First-principles data

Formula	Space group	Case	Theory	Remark	Highest zone-center phonon [cm-1]	expt.
trigonal BeTe (beryllium telluride)	P-3m1	-	GFN1-xTB (tight binding)	doubtful: it relaxed to a cell whose proportions differ from the given one's by over 8%; without LO-TO splitting	680	BeTe (F-43m): highest zone-centre phonon 461 cm⁻¹ (film, Raman scattering)
θ-tantalum mononitride	P-6m2	(10-10)-plane biaxial strain: +1.5%	HSE06	without LO-TO splitting	535	-
rhombohedral F6 Ge1 Ir1	R-3	-	SevenNet-l3i5 (machine-learned potential)	without LO-TO splitting	516	-
orthorhombic Br2 Li1 Rb1	Immm	at 4.5 gigapascals	r2SCAN+D3(BJ)-ATM	without LO-TO splitting	455	-
Ge4SeTe3	P4/mmm	-	GGA-PBEsol	without LO-TO splitting	145	-
monoclinic Bi1 S2 Sc1	C2/c	-	GGA-PBEsol	without LO-TO splitting	359	-
cubic Al1 Ga1 Pd1	F-43m	-	HISS	without LO-TO splitting	249	-
monoclinic Co2 Fe1	C2/c	-	PET-OMat-S (machine-learned potential)	without LO-TO splitting	284	-
mohite (dicopper tin trisulfide)	-	+0.5% axial strain in the [001] direction	MACE-MPA-0+D3(BJ) (machine-learned potential)	without LO-TO splitting	349	-
rhombohedral Ge4 Se4 Sn1 Te1	R3m	(0001)-plane biaxial strain: +1.5%, cell clamped out of plane	GGA-PBEsol	without LO-TO splitting	181	-
orthorhombic Al3 Rh1	Pmmn	-	GGA-PBEsol	without LO-TO splitting	441	-
eta-Ti3N2	-	-	HSE06	without LO-TO splitting	568	-
monoclinic Cd4 Mg2 S1 Se3 Te2	C2	-	SevenNet-l3i5 (machine-learned potential)	without LO-TO splitting	293	-
CuGaSn	F-43m	-	SevenNet-l3i5 (machine-learned potential)	without LO-TO splitting	131	-
monoclinic Se1 Te1 Ti1	C2/m	keeping the HfSeTe lattice	r2SCAN+rVV10	without LO-TO splitting	262	-
triclinic Cu1 Hg2 In1 S3 Te1	P1	-	r²SCAN	without LO-TO splitting	299	-
rhombohedral Se1 Ti3	R-3c	-	r²SCAN	without LO-TO splitting	356	-
wolframite-type NiMoO4	P2/c	+2.4% uniaxial strain along [100]	GGA-PBEsol	not the ground state; without LO-TO splitting	778	unstrained NiMoO4 (P2/c): highest zone-centre phonon 852 cm⁻¹ (polycrystal, 295 K, Raman spectroscopy)
tetragonal NbF4 (niobium tetrafluoride)	I4/mmm	-2% axial strain in the [100] direction	rVV10	without LO-TO splitting	586	-
monoclinic Ge2 Mg3 O6 Zn1	Pm	keeping the Mg3Sn2ZnO6 lattice	r2SCAN+rVV10	without LO-TO splitting	602	-
RbCdSbBr3Cl3	P1	-1.6% uniaxial strain along [100]	r²SCAN	without LO-TO splitting	231	-
rhombohedral Hg4 Se3 Te1	R3m	(11-20)-plane biaxial strain: -2.4%	PET-MAD-S 1.6 (machine-learned potential)	without LO-TO splitting	178	-
tetragonal Al2 As1 Sb1	P4/mmm	+2.4% axial strain in the [110] direction	WC	without LO-TO splitting	279	-
orthorhombic Mn1 Ta3	Cmmm	-	GGA-PBEsol	without LO-TO splitting	249	-